Calculated properties

Crystal  Symmetry  Case  Functional  Calculated band gap [eV]  observed
Ga5PAs4  I-4m2  (100) surface, 7.9 Å film  DFT-HSE06  1.66  bulk GaP0.2As0.8 (alloy, F-43m): band gap = 1.65 eV (300 K, direct, electroreflectance)
Pt-Ni-Al compound PtNi₅Al₆  Cmmm  (010) face, 12.3 Å film  DFT-HSE06  0.00  -
AgIn₂PSe₂(100)  I-4m2  8.4 Å film  DFT-HSE06  0.58  -
Ga₂S₂SeTeZn  P1  -  DD-RSH-CAM  2.63  -
Ba₂MgAl₂As₄ (barium magnesium aluminum arsenide)  C2/m  -  SCAN+rVV10  0.58  -
SnS₂ (tin sulfide)  I-42d  (110) face, 8.1 Å film  DFT-HSE06  2.79  bulk SnS2 (2H, P-3m1): band gap = 2.2 eV (indirect)
InVO₄ (indium vanadium oxide)  I4₁/a  -  DD-r²SCANH  3.45  -
Br₂Cl₄Cs₂Hf(100)  C2/m  12.7 Å film  DFT-HSE06  5.06  -
Sb6S3Se2Te4  Cm  sheet, 2 layers  HSE06+D3  0.79  -
Cd₃S₂Te₃Zn₂  R3m  -  HSE12s  0.86  -
rutile (O₂Ti)  -  -  DFT-HSE06  3.38  band gap = 3.0 eV (rutile, bulk)
Sb2SeTe2  P2/m  sheet, 2 layers  DFT (LDA)  0.33  bulk Sb2SeTe2 (alloy, R-3m): band gap = 0.38 eV (4.2 K, infrared transmission)
AsCsNa₄PRb  C2  -  M06-SX  0.52  -
AsCoO₄(110)  Imma  4.0 Å film  DFT-HSE06  3.40  -
Co₅Sb₄ (cobalt antimonide)  I4/m  -  DFT-r2SCAN  0.00  -
La₂PdCuGe₂ (lanthanum palladium copper germanide)  P-6m2  (11-20) face, 4.3 Å film  DFT-r2SCAN  0.00  -